DFT results

Formula  Symmetry  Case  Functional  Remark  Result  measured
Na4Ni3FeO8  R-3m  -  r²SCAN+U  the magnetic order is undecided  max. atomic moment 3.88 Bohr magnetons; μ_0M_s 0.58 T; unsigned degree of spin polarisation at E_F 100 %; energy advantage of parallel spin alignment over the best alternative arrangement 1 meV per magnetic atom  -
RuRhZnSb  P4/nmm  -  r2SCAN  -  E_f -0.3 eV/atom  -
MnFeCoSi6  Pmm2  -  r2SCAN  -  max. atomic moment 0.52 Bohr magnetons; μ_0M_s 0.00 T; unsigned degree of spin polarisation at E_F 0.0 %; energy advantage of parallel spin alignment over the best alternative arrangement -1.7 meV per magnetic atom  -
YPO4  I41/a  -  r2SCAN  -  total magnetic moment per atom 0.0 Bohr magnetons per atom  -
PdF2  I4_1/amd  -  HSE06  -  calculated minimum direct band gap 3.64 eV; ρ 5.16 g/cc  PdF2 (tetragonal, P42/mnm): density 5.76 g/cm³ (298 K)
CsNi(SeH)Se  P2_1/m  -  r2SCAN  -  total magnetic moment per atom 0.0 Bohr magnetons per atom  -
Pb2BrF3  P-3m1  -  PBE  -  ρ 7.63 g/cc; energy relative to competing phases 58 meV per atom; cohesive energy per atom 3.75 eV/atom  -
EuNiAs  P6_3/mmc  -  r²SCAN+U, with Eu²⁺ and U = 5 eV  -  position of the lowest unoccupied 4f level (r2SCAN+U) 9.2 eV; highest filled 4f level in r2SCAN+U -1.0 eV  -
SrHfSiO5  C2/c  -  r2SCAN  -  total magnetic moment per atom 0.0 Bohr magnetons per atom  -
CaO2  Pnma  -  DD-RSH-CAM  -  calculated band gap 7.1 eV  -
(PH4)(HF2)  P-42_1m  compare: mixture  LDA  -  calculated LDA band gap 5.96 eV  -
Ba2ThO4  Cmce  -  r2SCAN  -  ρ 6.77 g/cc; energy relative to competing phases 35 meV per atom; cohesive energy per atom 6.40 eV/atom  -
Ca6Ni16P7  Fm-3m  -  r2SCAN  -  average volume per atom 13 Å³/atom  -
PdGa  P213  -  r2SCAN  -  G-modulus 57 GPa; Young's modulus (Y) 150 GPa  -
RePtAl3  P3m1  -  r2SCAN  -  average volume per atom 16 Å³/atom  -
AgP2  P2_1/c  -  PBE  -  average volume per atom 19 Å³/atom  volume 18.76 Å³/atom (diffraction)